Task: estimate the DFT (r2SCAN) result for NaCl-type PaN.
Answer: modulus of rigidity 101 GPa and Young's modulus 265 GPa

Q: What does r2SCAN+U give for Li3Cr2(PO4)2F2 (P-1)?
A: The modulus of rigidity is 54 GPa and the Young's modulus is 134 GPa.

Task: estimate the DFT (r2SCAN) result for MnP-type NiGe.
Answer: modulus of rigidity 71 GPa and Young's modulus 184 GPa

Task: estimate the DFT (r2SCAN) result for orthorhombic perovskite SrHfO3 (Pnma).
Answer: modulus of rigidity 97 GPa and Young's modulus 243 GPa
Measurements on it find a shear modulus of 87.9 GPa (orthorhombic perovskite, ceramic, 298 K, 91% dense, ultrasonic pulse-echo) and a Young's modulus of 220 GPa (orthorhombic perovskite, ceramic, 298 K, 91% dense, ultrasonic pulse-echo).

Q: What does DFT (r2SCAN) give for c-Zr3N4 (I-43d)?
A: The modulus of rigidity is 110 GPa and the Young's modulus is 278 GPa.
When Zr3N4 (Pnma) is measured, the Young's modulus is 171.5 GPa (film, mean of five paired hardness and modulus readings).

Q: What does r2SCAN+D4 give for ZrVCl6 (P-31m)?
A: The modulus of rigidity is 6 GPa and the Young's modulus is 16 GPa.

Task: estimate the DFT (r2SCAN) result for V5Cr4Ru (R-3m).
Answer: modulus of rigidity 78 GPa and Young's modulus 199 GPa

Task: estimate the DFT (r2SCAN) result for alpha-Li3N.
Answer: modulus of rigidity 37 GPa and Young's modulus 90 GPa

Q: What does r2SCAN+U give for FeIrO4 (I41md)?
A: The modulus of rigidity is 89 GPa and the Young's modulus is 236 GPa.

Q: What does DFT (r2SCAN) give for SrYScTe4 (P2/m)?
A: The modulus of rigidity is 22 GPa and the Young's modulus is 55 GPa.

Q: What does r2SCAN+rVV10 give for CdBe4Te5 (I-4m2)?
A: The modulus of rigidity is 32 GPa and the Young's modulus is 81 GPa.

Q: What does r2SCAN+U give for LiNi2O4 (Imma)?
A: The modulus of rigidity is 67.9 GPa and the Young's modulus is 177 GPa.

Q: What does r2SCAN+rVV10 give for beta-CsBiS2 (P21/c)?
A: The modulus of rigidity is 10 GPa and the Young's modulus is 27 GPa.

Q: What does r2SCAN+rVV10 give for AgIn2AsTe2 (I-4m2)?
A: The modulus of rigidity is 17 GPa and the Young's modulus is 45 GPa.

Task: estimate the DFT (r2SCAN) result for RaHfO3 (Pm-3m).
Answer: modulus of rigidity 108 GPa and Young's modulus 267 GPa

Q: What does DFT (r2SCAN) give for YPt2Zn4 (P42/mnm)?
A: The modulus of rigidity is 30 GPa and the Young's modulus is 83 GPa.